Simulation summary

| formula | space group | case | method | remark | volume [Å³ per atom] | measured |
|---|---|---|---|---|---|---|
| Ga3SbBi2 | P3m1 | - | PBE | - | 32.7 | - |
| MnCoSb4 | P2/m, monoclinic | uniaxially strained by -1% along [100] | MACE-MPA-0 (machine-learned potential) | - | 21.3 | - |
| rutile TiO2 | P42/mnm | at 5 GPa | PBE | - | 10.4 | TiO2 (P42/mnm) at ambient pressure: volume = 10.40 Å³/atom (diffraction) |
| Na4CuNiF8 | I4/mcm, tetragonal | - | PBE+U | - | 13.5 | - |
| SnC3 | P-4m2, tetragonal | - | PBEsol | - | 10.1 | - |
| In2GaAlP4 | Cm, monoclinic | (001)-plane biaxial strain: -1% | GFN1-xTB (tight binding) | - | 23.6 | - |
| AlNbO4 | P-4m2, tetragonal | - | PET-OMAD-S (machine-learned potential) | - | 9.8 | - |
| B2 MgAu | Pm-3m | at 10 GPa | AM05 | - | 15.9 | MgAu (Pm-3m) at ambient pressure: volume = 17.48 Å³/atom (diffraction) |
| K2AuSbCl6 | Fm-3m | - | PBEsol | - | 28.8 | - |
| 4H-Ge | - | (0001)-plane biaxial strain: -1% | PW91 | - | 23.7 | unstrained Ge (Fd-3m): volume = 22.64 Å³/atom (298 K, diffraction) |
| ZrGeSi4N8 | R3m | -1% biaxial strain in the (11-20) plane | GFN1-xTB (tight binding) | - | 9.5 | - |
| Cu3Co3O8 | R-3m, rhombohedral | - | SevenNet-0 (machine-learned potential) | - | 10.2 | - |
| ordered GeS1.25Te0.75 | Cm, monoclinic | - | PET-OMat-S (machine-learned potential) | doubtful: it relaxed to a cell whose proportions differ from the given one's by over 8% | 24.4 | - |
| TaW3Ag | Cm, monoclinic | uniaxially strained by -1% along [001] | PET-OMAD-S (machine-learned potential) | - | 16.1 | - |
| PbTiO2S | P4mm | - | PBEsol | - | 16.4 | - |
| TiMoS2Se2 | P3m1 | +1.5% biaxial strain in the (0001) plane | rVV10 | - | 21.0 | - |
| Fe | Im-3m | +1.6% biaxial strain in the (001) plane | LDA | - | 10.6 | unstrained Fe (Im-3m): volume = 11.64 Å³/atom (10 K, diffraction) |
| ordered Ge0.5Si4.5C | Cm, monoclinic | - | r²SCAN | - | 16.6 | - |
| GaAl4As4Sb | R3m | - | GFN1-xTB (tight binding) | - | 22.9 | - |
| Ru4HfNbSi4 | P4/mmm | - | BLYP | - | 16.2 | - |
| MnO2 | P42nm, tetragonal | uniaxially strained by +0.5% along [110] | PET-OMat-S (machine-learned potential) | - | 9.8 | unstrained MnO2 (P42/mnm): volume = 9.25 Å³/atom (diffraction) |
| Ru2Co2NiSi10 | R3m, rhombohedral | - | SevenNet-0 (machine-learned potential) | - | 13.8 | - |
| ordered HgS0.5Te0.5 | R3m, rhombohedral | - | PBE | - | 32.1 | - |
| Li2AuGe | F-43m | - | PBE+D3(BJ) | - | 14.3 | volume = 14.68 Å³/atom (diffraction) |